r2SCAN+SOC predicts that Ru at the Ta position (site 1 of 3) in HfZr2Ta3N6 (P3m1, #156) (1 out of 12) has an electronic DOS in a window of about ±0.4 eV centered on the Fermi energy of 0.289 states/eV per atom.
OFR2 predicts that neutral Ta on the Mo site in TiTaMo2Co12 (P-6m2, #187) (vs. pure elements, 48 atoms/cell) (remark: doubtful: it includes the strain energy of another functional's geometry) has an energy of formation of -0.70 eV.
DFT (PBEsol) predicts that MnFeNiGa (F-43m, #216) has a heat of formation of -0.18 eV atom⁻¹.
In experiments on undoped YTaO4 (C2/c), the band gap is 5.0 eV (transmittance). HSE06 hybrid DFT predicts that Re at the Ta position in M-yttrium tantalate (1 out of 4) has a theoretical largest spacing between adjacent energy levels near the Fermi level of 2.369 eV, a theoretical electronic gap between occupied and empty levels of 2.369 eV, a net spin magnetization integrated over the cell of 2 μB and a highest spin moment of any atom of 1.016 μB.
r2SCAN meta-GGA gives Y3PSb2 (Fmmm, #69) an a of 6.052 angstrom, a unit-cell parameter b of 6.053 angstrom, a c of 18.07 angstrom, a ρ_calc of 5.429 g/cm^3, an average distance from each atom to its closest neighbor of 2.927 angstrom and a mean separation ⟨d⟩ between phosphorus and its 6 closest neighbors of 2.959 angstrom.
DFT (PBEsol) gives La at the Lu position in lutetium polonide (LuPo) (Fm-3m, #225) (1 out of 16) an electronic DOS in a window of about ±0.4 eV centered on the Fermi energy of 0.706 states/eV per atom.
DFT-LDA predicts that the (001) surface of InGaS2 (C2/c) (11.9 Å film) has an E_vac − E_VBM of 5.09 eV.
HSE06 hybrid DFT gives MoRu3Ge4 (R3, #146) a theoretical E_gap of 0.00 eV.
rVV10 gives Bi at the Se position (site 3 of 7) in Ta2W2SSe7 (P3m1, #156) (1 out of 21) an electronic DOS in a window of about ±0.4 eV centered on the Fermi energy of 0.514 states/eV per atom.
BLYP predicts that the (11-20) surface of LaYS2 (R-3m, #166) (film thickness 3.9 Å) has a work function of 1.79 eV.
r2SCAN meta-GGA gives Br at the I position (site 2 of 2) in a sheet of Bi2SSeI2 (1 out of 12) (remark: doubtful) an electron affinity of 4.46 eV.
r2SCAN+D3(BJ) predicts that As3SbSe2Te4 (Cm) (remark: doubtful: the cell's symmetry or starting geometry may have kept it from a lower structure) has an atomic volume of 27.4 Å^3/atom.
DFT (PBEsol) predicts that the (11-20) surface of Hf3NbAl2C2 (P3m1) (8.0 Å film) has a surface energy of 2.57 J/m^2.
r2SCAN meta-GGA gives Ge substituting for Ga in rock-salt GaTe (Fm-3m) (1 in 27) an a of 5.871 angstrom, a ⟨d_NN⟩ (dopant site, 6-fold coordination) of 2.949 angstrom and a per-atom volume change ΔV/V_0 of 0.178 %.
PBEsol+DMFT predicts that Ca3CuRhO6 (C2/c, #15) has a maximum PM-phase persistent d-shell moment of 0.779 μB and a largest equal-time local magnetic moment of any d shell of 1.383 μB.
HSE12 gives the (100) surface of Sc2Se (Pnma) (10.8 Å film) a work function of 3.44 eV.
DFT (PBEsol) gives Ir2Pd3 (R-3m, #166) an atomic volume of 14.3 Å^3/atom.
r2SCAN meta-GGA gives Zr at the Hf position in Hf2TaNbGe2 (Immm, #71) (1 out of 10) an energy of substitution of -0.27 eV.
SevenNet-l3i5 (machine-learned potential) gives Fe5Co6Ga (Immm) (remark: without LO-TO splitting) a highest phonon wavenumber at q = 0 (without LO–TO splitting) of 277 cm^-1.
MACE-MPA-0 (machine-learned potential) gives NaAgGa2Te4 (I-4, #82) a heat of formation of -0.45 eV atom⁻¹.
SOGGA predicts that Sc at the Mg position in CsK3Mg2Pb2 (Pm, #6) (1 out of 8) (remark: doubtful: it includes the strain energy of another functional's geometry) has an energy of substitution of 1.11 eV.
DFT (PBEsol) gives Ag2SiSe3 (P21/c, #14) an atomic volume of 23.3 Å^3/atom.
HSE06 hybrid DFT predicts that V2TiGa2 (P4/mbm, #127) has a theoretical E_gap of 0.00 eV.
DFT-LDA predicts that S at the O position in Ca6Ge2O (P21/c, #14) (1 out of 4) (remark: doubtful: it includes the strain energy of another functional's geometry) has an energy of substitution of 2.66 eV.